{"formula": "ordered Zr0.5Ti0.5V2Ge2", "sg": "P4/m, tetragonal", "xc": "LDA", "DOS within ~0.4 eV of EF [states/eV per atom]": 0.677}
{"formula": "Ga2Al4P3Sb3", "sg": "P-4m2", "xc": "PBEsol", "bulk modulus K [GPa]": 67}
{"formula": "TiRhCu", "sg": "I4mm, tetragonal", "case": "neutral antisite Cu on the Ti sublattice, 27-atom cell", "xc": "PBEsol", "DOS within ~0.4 eV of EF [states/eV per atom]": 0.584}
{"formula": "ordered HfSTe0.25Se0.75", "case": "freestanding sheet", "xc": "HSE06", "CBM depth below vacuum [eV]": 4.76}
{"formula": "Al2B2N3As", "sg": "Cm, monoclinic", "xc": "HSE06", "remark": "doubtful: it includes the strain energy of another functional's geometry", "ΔEf [eV per atom]": -0.62}
{"formula": "In5Ga2As7", "sg": "P1, triclinic", "case": "substitutional Te impurity at the As site (site 7 of 7), 1 in 14", "xc": "HSE06", "remark": "doubtful", "substitutional energy [eV]": 0.71}
{"formula": "ordered Sn0.375Ge0.625Se0.625Te0.375", "sg": "Cm, monoclinic", "case": "neutral vacancy on the Se sublattice (site 4 of 4), 32-atom cell", "xc": "HSE06", "calculated width of the largest electronic gap close to EF [eV]": 0.745, "calculated electronic gap between occupied and empty levels [eV]": 0.745}
{"formula": "Ta5W", "sg": "Cmmm", "case": "(010) surface, 20.8 Å film", "xc": "r2SCAN", "electron work function [eV]": 4.87}
{"formula": "YZrCo2", "sg": "P4/mmm, tetragonal", "case": "substitutional W impurity at the Zr site, 1 in 8", "xc": "r2SCAN", "lattice parameter a [Å]": 3.256, "length of lattice vector c [Å]": 6.653, "average nearest-neighbor distance at the 8-coordinate dopant site [Å]": 2.609, "relative change in volume per atom [%]": -1.234}
{"formula": "Au2SbF8", "sg": "C2/m, monoclinic", "xc": "rev-vdW-DF2", "atomic volume [Å^3/atom]": 15.5}
{"formula": "AuAg8In3", "sg": "P3m1", "case": "neutral In-on-Au antisite, 48-atom cell, from the pure elements", "xc": "PBEsol", "formation energy E_f [eV]": -0.41}
{"formula": "Cs2IrCl4Br2(100)", "sg": "I4/mmm, tetragonal", "case": "11.1 Å film", "xc": "PBEsol", "surface energy σ [J/m^2]": 0.12}
{"formula": "Sc3Hf4Zr4(001)", "sg": "Immm, orthorhombic", "case": "17.4 Å film", "xc": "r2SCAN", "surface energy σ [J/m^2]": 2.01}
{"formula": "SrHN(010)", "sg": "Cmcm, orthorhombic", "case": "12.6 Å film", "xc": "r2SCAN", "calculated energy band gap [eV]": 1.14}
{"formula": "BaCa2Sn", "sg": "Cmcm, orthorhombic", "xc": "r2SCAN+SOC", "remark": "doubtful: it includes the strain energy of another functional's geometry", "ΔEf [eV per atom]": -0.55}
{"formula": "Nb5Ge", "sg": "Cmmm, orthorhombic", "case": "neutral vacancy on the Nb sublattice (site 1 of 3), 24-atom cell, Ge-rich", "xc": "r2SCAN+SOC", "remark": "doubtful: it includes the strain energy of another functional's geometry", "formation energy E_f [eV]": 1.40}
{"formula": "SrIr2In2", "sg": "I4/mmm, tetragonal", "case": "substitutional Ge impurity at the In site, 1 in 10", "xc": "HSE06", "substitutional energy [eV]": -0.33}
{"formula": "Y3RuO7", "sg": "C2221", "case": "Zr substituting for Y (6-fold site), 1 in 12", "xc": "r2SCAN+D3(BJ)-ATM", "remark": "not the ground state", "total magnetization of the cell [μB]": 11, "maximum spin magnetic moment on a single atom [μB]": 1.702}
{"formula": "RbLiZnSe2", "sg": "I-4m2, tetragonal", "xc": "CAM-B3LYP", "calculated width of the largest electronic gap close to EF [eV]": 5.595, "calculated electronic gap between occupied and empty levels [eV]": 5.595}
{"formula": "Ga2S3", "sg": "I4_1md, tetragonal", "xc": "r2SCAN", "C44 [GPa]": 24.17, "VRH Poisson's ratio": 0.235, "speed of sound (longitudinal, polycrystalline) [km/s]": 4.434, "transverse sound velocity vt of the polycrystalline aggregate [km/s]": 2.609, "elastic Debye temperature θD [K]": 296.9}
{"formula": "CdSnO3", "sg": "Pnma", "case": "Ga substituting for Sn, 1 in 8", "xc": "LDA", "remark": "doubtful: it includes the strain energy of another functional's geometry", "substitutional energy [eV]": 1.36}
{"formula": "β-MgMoO4", "case": "substitutional Zr impurity at the Mo site (site 1 of 2), 1 in 4", "xc": "PBEsol", "calculated width of the largest electronic gap close to EF [eV]": 2.851, "calculated electronic gap between occupied and empty levels [eV]": 0.000, "experiment": "MgMoO4 (C2/m): optical gap = 4.97 eV (the energy at which the edge's Urbach tails converge, from 100 to 500 K, by optical absorption, on a single crystal)"}
{"formula": "CoNi2Zn(10-10)", "sg": "R-3m, rhombohedral", "case": "5.8 Å film", "xc": "r2SCAN", "magnetic moment per atom [Bohr magnetons per atom]": 0.75}
{"formula": "ScNbBi", "sg": "Fmmm, orthorhombic", "xc": "PBEsol", "calculated energy band gap [eV]": 0.00}